First-principles data

According to PET-OMat-S (machine-learned potential), BaSi₂ (space group No. 212) has an atomic volume of 25.9 Å^3/atom. In the lab, BaSi2 (P-3m1) shows a volume of 25.20 Å³/atom (diffraction).

According to HSE06 hybrid DFT, Au substituting for Pt in L12 Pt3Sn (space group Pm-3m) (8.33% Au) has a density of states N(E) averaged over approximately E_F ± 0.4 eV of 0.195 states/eV per atom.

According to DFT-LDA, an arsenic-on-nitrogen substitution (site 3 of 5) in InGa₅N₅Sb (space group No. 156) (on 1 of 15 sublattice sites) (remark: doubtful: it includes the strain energy of another functional's geometry) has a substitution energy E_sub of 1.53 eV.

At the PET-OMat-S (machine-learned potential) level, the (100) face of ZrPd₃ (space group No. 139) (film thickness 5.9 Å) shows a specific surface energy of 1.78 J/m^2.

At the PBEsol+SOC level, an yttrium-on-magnesium substitution in wurtzite MgTe (on 1 of 24 sublattice sites) (remark: doubtful: the moment doesn't fit the electron count, so bands are partly filled on this k-mesh) shows a total magnetic moment per cell of 0.751 μ_B, a largest atomic spin magnetic moment of 0.338 μ_B and a maximum absolute site-resolved orbital moment m_orb of 0.050 μ_B.

At the HISS level, the (112̄0) face of RhCu₂Al₃ (space group No. 164) (film thickness 6.3 Å) (remark: doubtful: it includes the strain energy of another functional's geometry) shows a specific surface energy of 1.50 J/m^2.

At the BEEF-vdW level, the (010) face of Mg₂Y₃Au₃Zn (space group No. 38) (film thickness 6.5 Å) shows a density of states N(E) averaged over approximately E_F ± 0.2 eV of 0.991 states/eV per atom.

At the MACE-MPA-0 (machine-learned potential) level, a neutral silicon vacancy (site 1 of 2) in NpSi₃ (space group No. 123) (32-atom supercell, Si-rich conditions) shows a formation energy of 1.09 eV.

At the r2SCAN+rVV10 level, TiMo₃Te₈ (space group No. 25) shows a density of states N(E) averaged over approximately E_F ± 0.4 eV of 0.426 states/eV per atom.

According to GGA-PBEsol, In substituting for Sn in DyPd2Sn (space group Fm-3m) (1 in 8) (remark: doubtful: the cells may be in different spin or electronic states, so their differences needn't come from the stated change) has a substitution energy E_sub of -0.09 eV.

At the r2SCAN+D4 level, the (112̄0) face of B₄P₂AsSb (space group No. 160) (film thickness 6.7 Å) shows an ionization energy of 5.35 eV.

According to rVV10, an iridium-on-copper substitution in CuC₂N₃ (space group No. 63) (16.7% Ir substitution) has a total magnetic moment per cell of 1.99 μ_B and a largest atomic spin magnetic moment of 0.834 μ_B.